First-principles data

According to MS-PBEl, a (100)-oriented surface of nickel tin arsenide Ni8SnAs2 (space group P-1, No. 2) (8.2-Å-thick slab) has a density of states N(E) averaged over approximately EF ± 0.2 eV of 0.813 states/eV per atom. At the MACE-MPA-0 (machine-learned potential) level, the tantalum iridium germanide TaIrGe (space group P-43m, No. 215) shows a Poisson's ratio (Voigt–Reuss–Hill average) of 0.360, an aggregate compressional wave velocity VP of 4.268 km/s, a transverse wave speed cT in a polycrystalline solid of 1.997 km/s and a Debye temperature (elastic) of 251.0 K. At the r2SCAN level, a (010)-oriented surface of barium nickel fluoride BaNiF4 (space group Cmc2_1, No. 36) (7.2-Å-thick slab) shows a largest local magnetic moment (spin contribution) of 1.768 Bohr magnetons. According to BEEF-vdW, a (001)-oriented surface of Ta2RuPt intermetallic (space group C2/m, No. 12) (9.7-Å-thick slab) has an E_vac − EF of 4.51 eV. At the rVV10 level, the vanadium sulfide V3S2 (space group I4/mmm, No. 139) shows a formation energy of -0.76 eV per atom. According to PBEsol, Bi substituting for Sc (BiSc) (6-fold site) in Sc7CBr12 (space group R3, No. 146) (x_Bi = 7.14%) (remark: doubtful: a missing or small moment may come from starting with too little spin, or none) has a density of states N(E) averaged over approximately EF ± 0.4 eV of 0.410 states/eV per atom. At the vdW-DF level, a neutral Ir vacancy defect (VIr) (4-fold site) in molybdenum iridium boride Mo2Ir3B5 (space group Imm2, No. 44) (50-atom supercell) shows a density of states N(E) averaged over approximately EF ± 0.4 eV of 0.373 states/eV per atom. Experimentally, KTlCl4 (I41/a) has a = 6.892, c = 15.327 Å (diffraction). At the HSE06 level, the potassium thallium chloride KTlCl4 (space group I4_1/a, No. 88) shows an a-axis lattice constant of 7.019 angstrom, a unit-cell parameter c of 15.69 angstrom, a mass per unit volume of 3.310 g/cm^3, a mean nearest-neighbour distance of 2.580 angstrom and a shortest interatomic distance d_min of 2.446 angstrom. According to PET-OMat-S (machine-learned potential), a neutral Ga vacancy defect (VGa) (site 1 of 3) in indium gallium aluminum antimonide In2Ga3Al2Sb7 (space group Imm2, No. 44) (28-atom cell, chemical potentials of the pure elements) has a ΔEf of 1.95 eV. At the r2SCAN level, a (100)-oriented surface of silver cadmium aluminum sulfide AgCd2AlS4 (space group I-42m, No. 121) (5.7-Å-thick slab) shows an E_surf of 0.71 J/m^2. At the HSE06+D3(BJ) level, a sheet of V2CS2 (space group P-3m1) (2 layers) shows an E_vac − EF of 5.57 eV. At the rev-vdW-DF2 level, Zn2In4SeS7 (space group Pm, No. 6) shows a V/N of 23.6 Å³/atom. According to r2SCAN, Cr substituting for Mn (CrMn) in potassium manganese fluoride KMnF3 (space group I4/mcm, No. 140) (sublattice concentration 1/8) has a total spin magnetic moment of the cell of 1 Bohr magnetons and a largest local magnetic moment (spin contribution) of 4.383 Bohr magnetons. According to HSE06, a (110) surface slab of Ca2Sn2AsP (thickness ≈ 12 Å, Ba substituted for the outermost Ca) has an E_vac − EF of 2.93 eV. In the lab, bulk ScBr3 (R-3) shows an optical gap of 3.5 eV (p to d band edge, approximate, optical absorption). According to rVV10, a sheet of ScBr3 (space group R-3) (2 layers) has a calculated band gap Eg of 2.83 eV. At the r2SCAN+SOC level, a neutral Sc-on-Ag antisite in ScZrIrAg (space group F-43m) (32-atom cell) shows a density of states N(E) averaged over approximately EF ± 0.4 eV of 0.781 states/eV per atom. According to r2SCAN, a (100)-oriented surface of palladium telluride Pd4Te (space group Fdd2, No. 43) (9.6-Å-thick slab) has a calculated band gap Eg of 0.00 eV. According to HSE06, a (001)-oriented surface of vanadium silver telluride V4AgTe8 (space group F-43m, No. 216) (10.9-Å-thick slab) has an E_vac − EF of 5.25 eV. At the TM level, ScNi intermetallic (space group Pm-3m, No. 221) shows a density of states N(E) averaged over approximately EF ± 0.2 eV of 0.674 states/eV per atom and an average Fermi velocity of 5.926 10⁵ m/s. According to HSE06, a (101)-oriented surface of PdAg4Zn5 intermetallic (space group P4/mmm, No. 123) (12.1-Å-thick slab) has an E_vac − EF of 4.07 eV. According to PET-OMat-S (machine-learned potential), IrNi5 intermetallic (space group Cm, No. 8) has a polycrystalline shear modulus in the Voigt-Reuss-Hill approximation of 80.25 GPa, an isotropic Young's modulus in the Voigt–Reuss–Hill (VRH) scheme of 214.1 GPa, a Poisson's ratio (Voigt–Reuss–Hill average) of 0.334, an aggregate compressional wave velocity VP of 5.261 km/s, a transverse wave speed cT in a polycrystalline solid of 2.628 km/s and a Debye temperature (elastic) of 388.1 K. At the LDA level, a neutral Se vacancy defect (Va_Se) in gold vanadium selenide Au3VSe4 (space group P-43m, No. 215) (32-atom supercell) shows a calculated occupied-unoccupied gap of 0.147 eV. According to r2SCAN, Zr4InC2Se (space group P-6m2, No. 187) has a density of states N(E) averaged over approximately EF ± 0.4 eV of 0.234 states/eV per atom. According to HSE06, P substituting for N in Sr2TaNO3 (space group Cmcm) (25% P) has a calculated widest band gap in the vicinity of the Fermi level of 1.377 eV and a calculated occupied-unoccupied gap of 1.377 eV. According to PET-MAD-S 1.6 (machine-learned potential), Bi substituting for Mo (BiMo) (site 1 of 3) in titanium molybdenum nitride Ti5Mo3N4 (space group Pmm2, No. 25) (sublattice concentration 1/6) has a substitution energy of 4.22 eV. At the PBEsol level, L12 Ni3Sn shows a density of states N(E) averaged over approximately EF ± 0.4 eV of 0.849 states/eV per atom. At the PBEsol level, Fe6Pt3PdNi2 (space group P4/mmm) shows a density of states N(E) averaged over approximately EF ± 0.4 eV of 0.808 states/eV per atom, an electron spin polarization in an energy window around EF of -44.18 % and a largest local magnetic moment (spin contribution) of 2.876 Bohr magnetons. At the PET-OMat-S (machine-learned potential) level, a (11-20)-oriented surface of CsICl6 (space group R-3m, No. 166) (15.0-Å-thick slab) shows an E_surf of 0.02 J/m^2. According to r2SCAN+D3(BJ), Cu substituting for Pb in BaPb2C2O6F2 (space group R-3m) (1 in 8) has a substitution energy of 3.03 eV. According to r2SCAN, the hafnium zirconium titanium arsenide HfZr3Ti4As4 (space group Amm2, No. 38) has a formation energy of -1.08 eV per atom. When bulk YGe (Cmcm) is measured, the band gap is 0 eV (metallic, no gap). At the LDA level, the (100) surface of YGe (space group Pnma) (7.9 Å film) shows a calculated band gap Eg of 0.00 eV. According to TM, a neutral In vacancy defect (VIn) in Mg3Ir2RhIn3 intermetallic (space group P-62m, No. 189) (27-atom supercell) has a density of states N(E) averaged over approximately EF ± 0.4 eV of 0.438 states/eV per atom.